Computed values

Task: estimate the r2SCAN result for In7As2Sb5 [R3m].
Answer: energy of formation -0.26 eV/atom

Task: estimate the PBEsol+DMFT result for CaYCo2Ge2 [C2/m].
Answer: largest lasting moment of a d shell in the paramagnet 0.236 μB, largest instantaneous moment of a d shell 1.436 μB and mass enhancement of the quasiparticles 1.346

Task: estimate the SevenNet-0 (machine-learned potential) result for NbRu2Al [Fm-3m] (+1% uniaxial strain along [111]).
Answer: volume 14.9 Å³/atom
As measured, unstrained NbRu2Al (Fm-3m) has a volume of 14.43 Å³/atom (diffraction).

Q: What does HSE06 give for TiZnBi [I4/mmm] (remark: without LO-TO splitting)?
A: The top optical phonon is 273 cm-1.

Q: What does HISS give for beta-tungsten monoboride [Cmcm] (uniaxially strained by -2.4% along [010])?
A: The calculated band gap is 0.00 eV.
Experiment gives unstrained WB (β, orthorhombic Bf CrB-type, Cmcm) a band gap of 0 eV (metallic, no gap).

Q: What does r2SCAN give for FeB-type titanium monosilicide [Pnma]?
A: The density of states within about 0.2 eV of the Fermi level is 0.277 states/eV per atom.

Task: estimate the r2SCAN result for AlIn3P3As [Pm].
Answer: volume 24.9 Å³/atom

Q: What does r2SCAN give for In3Pt2 [C2/m]?
A: The density of states within about 0.4 eV of the Fermi level is 0.225 states/eV per atom and the highest zone-centre vibration of the computed cell is 187.4 cm⁻¹.

Q: What does r2SCAN give for AgGa2Ge [P4/mmm] (lattice fixed to that of MgGa2Ge) (remark: doubtful: it relaxed to a cell whose proportions differ from the given one's by over 8%)?
A: The density of states within about 0.2 eV of the Fermi level is 0.320 states/eV per atom, the mean Fermi velocity is 11.54 10⁵ m/s, the Drude plasma energy (mean over directions) is 9.251 eV, the Drude plasma energy (in the basal plane) is 9.230 eV, the Drude plasma energy (along c) is 9.293 eV and the resistivity times mean free path, ρλ (mean over directions) is 7.796 10⁻¹⁶ Ω m².

Q: What does PBEsol give for CsHBrI [Pm]?
A: The energy of formation is -1.06 eV/atom.

Q: What does LDA give for magnesium boron nitride [P6_3/m]?
A: The hole mass (harmonic mean over directions) is 1.943 m_e, the shear modulus (Hill average) is 97.72 GPa, the Young's modulus (Hill average) is 240.2 GPa, the energy relative to the P63/mmc structure is -45.58 meV/atom and the Poisson's ratio (Hill average) is 0.229.

Task: estimate the DD-RSH-CAM result for Bi4SOSe2Cl4 [Cm] (uniaxially strained by +3% along [001]).
Answer: calculated smallest direct gap 2.598 eV